First-principles data

crystal; space group; case; method; remark; result; expt.
YAu2Si2; I4/mmm; on the lattice of YCu2Si2; PBEsol; without LO-TO splitting; top optical phonon 654 cm⁻¹; -
BaSr5Ga6; Cm; -; SOGGA11; -; volume 39.8 Å³ per atom; -
Al2Cr; P6/mmm; -; HISS; -; volume 13.2 Å³ per atom; -
AlB2-type chromium diboride; -; -; LDA; -; "density of states within about 0.2 eV of the Fermi level 0.825 states/eV per atom; mean Fermi velocity 2.977 10⁵ m/s; largest spin moment on one atom 0.000 μB; spin polarisation near the Fermi level 48.11 %"; ordered moment = 0.5 μB (hexagonal C32 (AlB2-type), single crystal, for Cr, neutron scattering)
Sn2AgTe3; Immm; ε_[010] = +3%, uniaxial; HSE06; -; lowest optical phonon at the zone centre (negative if imaginary) -44.75 cm⁻¹; -
W2BiCuO8; P1; -0.5% (001) biaxial strain; PBEsol; -; "lattice constant a 4.984 Å; lattice constant b 5.992 Å; lattice constant c 6.191 Å; density 8.049 g/cm³; mean distance to the nearest neighbour 1.868 Å; shortest distance from Cu to its first shell of neighbours 1.818 Å"; W2BiCuO8 (P1): a = 6.074, b = 6.083, c = 5.006 Å (crystal structure determination, on the paper's own axes)
Hf3ZrCN3; Immm; -; PBEsol; -; resistivity at 300 K 11.7 μΩ cm; -
PtZnCa2N; P4/mmm; -; optB88-vdW; -; volume 18.3 Å³ per atom; -
MoW2GeC4; P3m1; +1% (11-20) biaxial strain; r2SCAN+rVV10; -; "density of states within about 0.2 eV of the Fermi level 0.461 states/eV per atom; energy relative to the unstrained cell 2.698 meV/atom; mean in-plane stress, positive in tension 3.639 GPa"; -
IrAsTe; P2_13; -; SOGGA11; -; energy of formation -0.58 eV per atom; -
In2ZnGeN4; I-42m; -; PBEsol; without LO-TO splitting; top optical phonon 678 cm⁻¹; -
SnAg7; Fm-3m; +1% (111) biaxial strain; GFN1-xTB (tight binding); without LO-TO splitting; top optical phonon 188 cm⁻¹; -
Al2In3Ti3; P-62m; -; PBEsol; without LO-TO splitting; top optical phonon 325 cm⁻¹; -
Ca4P2HI; R-3m; -; HSE06; -; computed band gap 2.32 eV; -
SnZnSr; P6_3/mmc; -; PET-OMat-S (machine-learned potential); -; "shear modulus (Hill average) 25.83 GPa; Young's modulus (Hill average) 62.05 GPa; Poisson's ratio (Hill average) 0.201; longitudinal speed of sound in a polycrystal 3.616 km/s; transverse speed of sound in a polycrystal 2.211 km/s; elastic Debye temperature 238.0 K"; -
TaTlLiKSe4; I222; -; HSE06; doubtful; mean electron mass 0.88 electron masses; -
Ni7Ag; P4/mmm; with the lattice vectors of AgCu7; EAM (force field); -; lowest optical phonon at the zone centre (negative if imaginary) 53.69 cm⁻¹; -
magnesium germanium phosphide; I-42d; -; r2SCAN; -; volume 22.1 Å³ per atom; -
Pb3SrS4; R-3m; -; HSE06; -; computed band gap 1.47 eV; -
Ta5MoSi2; P-4m2; -; PET-MAD-S 1.6 (machine-learned potential); -; "shear modulus (Hill average) 100.2 GPa; Young's modulus (Hill average) 254.0 GPa; elastic constant C11 331.4 GPa; elastic constant C12 100.1 GPa; elastic constant C13 102.9 GPa; elastic constant C33 369.5 GPa"; -
InZnLaSc; F-43m; -; AM05; -; volume 24.1 Å³ per atom; -
Sr2InO3H; I4mm; -; r2SCAN+D3(BJ); -; mean electron mass 0.51 electron masses; -
CuV3N; Pm-3m; -; SOGGA11; -; lowest optical phonon at the zone centre (negative if imaginary) 184.0 cm⁻¹; -
GaCuMg2Sr; I4mm; -; PET-OMAD-S (machine-learned potential); -; "elastic constant C44 22.74 GPa; Poisson's ratio (Hill average) 0.330; longitudinal speed of sound in a polycrystal 3.956 km/s; transverse speed of sound in a polycrystal 1.991 km/s; elastic Debye temperature 235.0 K"; -
O; P42/mnm; at 4.5 GPa; LDA; without LO-TO splitting; top optical phonon 1607 cm⁻¹; -
ordered Cd0.2Hg0.8S; Imm2; -; HSE06; -; computed band gap 0.70 eV; -
SnMn2Se4; Cmmm; -; HSE06; -; energy of formation -0.75 eV per atom; -
GaNi2Mg; P4/mmm; with the lattice vectors of MgPt2Ga; HSE06; -; "density of states within about 0.2 eV of the Fermi level 0.321 states/eV per atom; spin polarisation near the Fermi level 2.24 %; largest spin moment on one atom 0.392 μB"; -
CoAs; Pnma; -; optB88-vdW; -; volume 13.7 Å³ per atom; volume = 13.52 Å³/atom (diffraction)
In2KClBr2; I4/mmm; -; evGW@r2SCAN; -; computed band gap 2.95 eV; -
In2Zn2LaBa; P-3m1; -; HSE12; -; volume 28.9 Å³ per atom; -
NiGdAs; P6_3/mmc; -; r2SCAN; -; lowest optical phonon at the zone centre (negative if imaginary) 86.48 cm⁻¹; -